With MVS, we obtain for Ag3TaSeTe3 (R3m) an electron effective mass m* of 0.46 m0.
In experiments on unstrained HfSe3 (P21/m), the band gap is 1.02 eV. With rev-vdW-DF2, we obtain for HfSe3 (P21/m) (-0.75% uniaxial strain along [010]) a calculated band-gap energy of 0.0 eV.
With HSE06+D3(BJ), we obtain for orthorhombic Nb2VReS8 (Imm2) a cell volume per atom of 17 Å3/atom.
Measurements on C5H12O4 (I-4) find a = 6.087, c = 8.496 Å (15 K, diffraction). With HSE06+D3, we obtain for pentaerythritol (C5H12O4) a lattice parameter a of 6.014 Å, a unit cell dimension c of 8.422 Å, a ρ of 1.485 g/cm3, a mean NN distance of 1.071 Å, a shortest O–X distance (X in the first shell) of 0.983 Å and a maximum distance from O to its first-shell neighbors of 0.983 Å.
As measured, PdSe2 (orthorhombic, Pbca) has a band gap of 0.4 eV (polycrystal, thermal gap, p-type). With HSE06, we obtain for 1T-PdSe2 (-1% uniaxial strain along [1-100]) a calculated band-gap energy of 0.0 eV.
Calculations on tetragonal IrMn2Al3 (P4/mmm) with optPBE-vdW yield a formation energy per atom of -0.5 eV per atom.
Calculations on VNb2S3Se3 (P3m1) (on the lattice of TaNb2S3Se3) with r2SCAN+SOC yield a magnetization M of 0.1 Bohr magnetons per atom.
With MACE-MPA-0 (machine-learned potential), we obtain for tetragonal Cu5Ir (P4/mmm) an elastic stiffness constant C44 of 92.12 GPa, a VRH Poisson's ratio of 0.352, an isotropic aggregate VP of 4.398 km/s, a transverse acoustic velocity vT in polycrystalline form of 2.104 km/s and a Debye temperature from elastic constants of 303.6 K.
With GFN1-xTB (tight binding), we obtain for tetragonal B7N2P5 (I-4m2) a cell volume per atom of 10 Å3/atom.
Calculations on triclinic Cu4Al5 (P-1) with MACE-MPA-0 (machine-learned potential) yield a G_VRH of 34.87 GPa, a polycrystalline Young's modulus (Hill) of 93.96 GPa, a VRH Poisson's ratio of 0.347, an isotropic aggregate VP of 5.368 km/s, a transverse acoustic velocity vT in polycrystalline form of 2.595 km/s and a Debye temperature from elastic constants of 361.5 K.
With r2SCAN, we obtain for hexagonal CeZnIn (P63/mmc) (+1.5% biaxial strain in the (11-20) plane) (remark: doubtful: it relaxed to a cell whose proportions differ from the given one's by over 8%) a magnetization M of 0.4 Bohr magnetons per atom.
With HISS, we obtain for monoclinic Mo4Ru6CoNi (Cm) (-1.5% uniaxial strain along [001]) a calculated band-gap energy of 0.0 eV.